LaZn2Al2 (I4/mmm): calculated and measured properties

### Lattice constant c
| source | value | notes |
|---|---|---|
| PBEsol | 10.86 Å | calculated |
| r2SCAN | 10.94 Å | calculated |
| lab | 11.015 Å | diffraction |

### Lattice constant a
| source | value | notes |
|---|---|---|
| r2SCAN | 4.246 Å | calculated |
| PBEsol | 4.214 Å | calculated |
| lab | 4.292 Å | diffraction |

### Volume
| source | value | notes |
|---|---|---|
| WC | 19.34 Å³/atom | calculated |
| PBE | 20.06 Å³/atom | calculated |
| r2SCAN+rVV10 | 19.56 Å³/atom | calculated |
| PET-OMat-S (machine-learned potential) | 20.1 Å³/atom | calculated |
| HSE06 | 20.05 Å³/atom | calculated |
| SevenNet-0 (machine-learned potential) | 20 Å³/atom | calculated |
| r2SCAN-L | 19.62 Å³/atom | calculated |
| r2SCAN | 19.75 Å³/atom | calculated |
| PBEsol | 19.29 Å³/atom | calculated |
| LDA | 18.77 Å³/atom | calculated |
| lab | 20.29 Å³/atom | diffraction |